the Ta-Pd compound Ta₂Pd (space group I4/mcm) (at the lattice parameters of Ta₂Ni) was studied in HSE, where its calculated energy gap equals 0.0 eV.

SnPbGe₂Si₈ (space group P1) (biaxial ε_∥ = +2.4%, (010) plane) was studied in TASK, where its calculated energy gap equals 0.5 eV.

Within HSE06@PBE, magnesium germanium nitride (space group R3̄m) (under uniaxial strain of +0.5% in the [112̄0] direction) is found to have a calculated energy gap of 3.6 eV. Experimentally, MgGeN2 (Pna21) has a band gap of 4.28 eV (film, optical transmittance).

Within HSE, Al₇P₂As₅ (space group R3m) is found to have a calculated energy gap of 2.1 eV.

Al₅NAs₄ (space group Imm2) was studied in vdW-DF-C09, where its calculated energy gap equals 0.0 eV.

Within HISS, the Ca-La-Cd compound CaLa₂Cd₃ (space group P4/mmm) (at the lattice parameters of CaLa₂Zn₃) is found to have a calculated energy gap of 0.0 eV.

Within r²SCAN, lithium gallium telluride (space group P3m1) (at the lattice parameters of LiAlTe₂) (remark: doubtful: the gap is so narrow that the bands may be crossed or inverted) is found to have a calculated energy gap of 0.0 eV. Experimentally, unstrained LiGaTe2 (chalcopyrite, I-42d) has a band gap of 2.31 eV.

Within rVV10, carbon tetrafluoride phase II (under an applied pressure of 1 GPa) is found to have a calculated energy gap of 9.2 eV.

the Ba-Cu compound BaCu₃ (space group R3̄m) was studied in HSE, where its calculated energy gap equals 0.0 eV.

ordered NbSi₀.₇₅Ge₀.₂₅S (space group I4̄2m) was studied in r2SCAN+rVV10, where its calculated energy gap equals 0.0 eV.

Within r2SCAN+SOC, the Pt-Rh compound Pt₂Rh (space group P3̄m1) is found to have a calculated energy gap of 0.0 eV.

Within HSE, barium strontium cadmium telluride (BaSr₂CdTe₄) (space group Cmmm) is found to have a calculated energy gap of 1.8 eV.

Within MS1, the Mn-Co-Al compound MnCo₂Al₃ (space group Cmmm) (remark: not the ground state) is found to have a calculated energy gap of 0.0 eV.

ZrSe₂Cl₂ (space group P1̄) was studied in HISS+SOC, where its calculated energy gap equals 2.5 eV.

CuPt-ordered Ga2AsSb (space group R3m) (-1.5% biaxial strain in the (0001) plane) was studied in GGA-PBEsol, where its calculated energy gap equals 0.0 eV. Experimentally, unstrained GaAs0.5Sb0.5 (alloy, F-43m) has a band gap of 0.81 eV.

Within HSE, rock salt strontium oxide (space group Fm3̄m) (+1.6% equibiaxial strain in (001), other strain components zero) is found to have a calculated energy gap of 4.7 eV. As measured, unstrained SrO (Fm-3m) has a band gap of 5.7 eV.

magnesium tin oxide (MgSnO₂) (space group I4mm) (+1% equibiaxial strain in (100), other strain components zero) was studied in rVV10, where its calculated energy gap equals 1.7 eV.

CsCa2TaO5 (space group Immm) was studied in HSE, where its calculated energy gap equals 4.8 eV.

strontium metatantalate (space group C2/m) (at the lattice parameters of CaTa₂O₆) was studied in HISS, where its calculated energy gap equals 6.6 eV. In the lab, unstrained SrTa2O6 (phase not stated) shows a band gap of 4.4 eV (powder).

Within HSE, Cr3Ge (space group Pm-3n) (-1.5% biaxial strain in the (111) plane) is found to have a calculated energy gap of 0.0 eV. In experiments on unstrained Cr3Ge (A15, Pm-3n), the band gap is 0 eV (a metal, no gap).

V₃S₃SeTe₂ (space group Cm) (at the lattice parameters of Mo₃S₃SeTe₂) was studied in HSE06+D3(BJ), where its calculated energy gap equals 0.5 eV.

In₂Al₃GaAs₄P₂ (space group Cm) was studied in TASK, where its calculated energy gap equals 1.6 eV.

Within r²SCAN, cubic zinc telluride (under uniaxial strain of -0.8% in the [111] direction) is found to have a calculated energy gap of 1.8 eV. Experiment gives unstrained ZnTe (F-43m) a band gap of 2.3 eV (300 K).

Within rVV10, AsS2 (space group C2/m) is found to have a calculated energy gap of 0.9 eV.

Within HSE, bismuth phosphide (BiP₃) (space group R3) is found to have a calculated energy gap of 1.1 eV.

TaNiSi (space group F-43m) (+1% biaxial strain in the (001) plane) was studied in TM, where its calculated energy gap equals 0.0 eV.

molybdenum ruthenium iridium silicide (MoRuIrSi₃) (space group Pmm2) was studied in HISS, where its calculated energy gap equals 0.0 eV.

Within PBEsol+DMFT, the Li-Ti-Zn-Ga compound LiTiZnGa (space group Pmmm) is found to have a calculated energy gap of 0.0 eV.

Bi₂S₂Se (space group R3̄m) was studied in r2SCAN+D3(BJ), where its calculated energy gap equals 1.1 eV.

Within HSE, Ti3Zn2Al (space group Cmmm) is found to have a calculated energy gap of 0.0 eV.

Within HSE, AlB₃SbAs₃ (space group Pm) is found to have a calculated energy gap of 1.2 eV.

ordered Ge₀.₅Sn₀.₅S₁.₅Te₀.₅ (space group P3m1) was studied in LDA, where its calculated energy gap equals 0.0 eV.